DFT results

Calculations on SnZrBa₂O₆ [#87] with DFT (PBEsol) yield a volume of 14.3 Å³/atom.

With PET-OMat-S (machine-learned potential), we obtain for Ag₃Mg₂Ca [#123] a volume of 20.9 Å³/atom.

With N12, we obtain for In₃BAl₂Sb₆ [#25] a volume of 29.4 Å³/atom.

With MACE-MPA-0 (machine-learned potential), we obtain for SnTaBa₂O₆ [#123] (8 GPa) a volume of 14.0 Å³/atom.

With DFT (PBEsol), we obtain for Al₂Co₂Ge [#12] a volume of 13.2 Å³/atom.

Calculations on PVO₄ [#141] with SevenNet-l3i5 (machine-learned potential) yield a volume of 10.3 Å³/atom. Measurements on PVO4 (Cmcm) find a volume of 10.65 Å³/atom (diffraction).

With DFT (r2SCAN), we obtain for Cd₂PbRb₂Se₄ [#12] (ε_[010] = +1%, uniaxial) a volume of 31.8 Å³/atom.

With hybrid DFT (HSE06), we obtain for Y2HfTi3Ir4 [C222] a volume of 19.7 Å³/atom.

Calculations on K₆O₂S [#162] (3 GPa) with PBEsol0 yield a volume of 26.0 Å³/atom.

Calculations on In₃B₂P₄Sb [#160] with hybrid DFT (HSE06) yield a volume of 20.3 Å³/atom.

Calculations on AgCu2SbTe4 [I-42m] (-0.75% biaxial strain in the (110) plane) with hybrid DFT (HSE06) yield a volume of 29.5 Å³/atom.

Calculations on MgZn4Se4Te [Imm2] with PET-MAD-S 1.6 (machine-learned potential) yield a volume of 24.5 Å³/atom.

With hybrid DFT (HSE06), we obtain for BaMgO2 [P4/nmm] a volume of 15.0 Å³/atom.

With DFT (r2SCAN), we obtain for B2 AlPd [#221] a volume of 14.2 Å³/atom.

Calculations on B₃N₂Sb [#155] with r2SCAN+rVV10 yield a volume of 14.6 Å³/atom.

Calculations on GaZnMg [#194] with PET-OMat-S (machine-learned potential) yield a volume of 18.1 Å³/atom.

Calculations on Cd₄S₃Te [#6] with Stillinger-Weber (force field) yield a volume of 26.9 Å³/atom.

With PET-OMat-S (machine-learned potential), we obtain for MnFeAl3 [Cmcm] a volume of 12.8 Å³/atom.

Calculations on AlIn₆Sb₇ [#119] with PET-MAD-S 1.6 (machine-learned potential) yield a volume of 34.1 Å³/atom.

Calculations on Al₃Ag₂Ba [#191] with DFT (r2SCAN) yield a volume of 21.5 Å³/atom.

With DFT (r2SCAN), we obtain for InCd₂CuSe₄ [#8] ((010) in-plane biaxial strain of +1%) a volume of 26.9 Å³/atom.

With MS0, we obtain for Al₄CuCo [#166] a volume of 15.2 Å³/atom.

With DFT (LDA), we obtain for Al4SiC4 [P63mc] (+2.25% uniaxial strain along [11-20]) a volume of 11.0 Å³/atom. When unstrained Al4SiC4 (P63mc) is measured, the volume is 11.20 Å³/atom (298 K, diffraction).

Calculations on Na₅NCl₂ [#166] with DFT (PBEsol) yield a volume of 21.0 Å³/atom.

With DFT (PBEsol), we obtain for CN [#58] ((010) in-plane biaxial strain of +2.4%) a volume of 6.4 Å³/atom.

With SevenNet-l3i5 (machine-learned potential), we obtain for MgSr₃O [#221] a volume of 31.1 Å³/atom.

With PET-MAD-S 1.6 (machine-learned potential), we obtain for NbCuO₃ [#12] ((100) in-plane biaxial strain of -1.5%) a volume of 13.3 Å³/atom. In experiments on unstrained NbCuO3 (C2/m), the volume is 13.54 Å³/atom (diffraction).

With WC, we obtain for SbScF₆ [#148] a volume of 15.6 Å³/atom.

With MS-B86bl, we obtain for Ca2Al2Se5 [Ima2] a volume of 25.3 Å³/atom.

Calculations on Hf3TiIn [Imm2] with hybrid DFT (HSE06) yield a volume of 21.3 Å³/atom.

Calculations on ZrO2 [P42/nmc] (+3% uniaxial strain along [100]) with DFT (r2SCAN) yield a volume of 11.4 Å³/atom. Measurements on unstrained ZrO2 (P42/nmc) find a volume of 11.13 Å³/atom (diffraction).

With DFT (r2SCAN), we obtain for AuTa [#67] (10 GPa) a volume of 16.8 Å³/atom.